Calculated properties

We ran DFT (LDA) on ordered Ge0.5Sn0.5O in P4mm and found that its calculated smallest direct gap is 1.807 eV. We ran HSE06@PBE on Li2PbMgP2O8 in P-3 (lattice fixed to that of Li2BaMgP2O8) and found that its calculated smallest direct gap is 6.300 eV. When In2S3 in R-3m is calculated with HSE06@PBE, the calculated smallest direct gap is 1.718 eV. In experiments on In2S3 (β, I41/amd), the smallest direct gap is 2.03 eV (300 K, optical). We ran DFT-HSE06 on LaBO3 in Pnma and found that its calculated smallest direct gap is 6.821 eV. When Cd2MgSeTe2 in P3m1 (+2% biaxial strain in the (0001) plane, other dimensions held) is calculated with PBE0@PBE, the calculated smallest direct gap is 1.808 eV. When Sc2S2Se in P-3m1 is calculated with DFT (LDA), the calculated smallest direct gap is 1.473 eV. We ran B3LYP on cubic lead hafnate in Pm-3m and found that its calculated smallest direct gap is 4.011 eV. In experiments on PbHfO3 (perovskite, Pbam), the band gap is 3.4 eV (optical measurement). When ordered SnSr0.5Ca0.5Ti2O6 in I4/mmm is calculated with DFT-HSE06, the calculated smallest direct gap is 2.553 eV.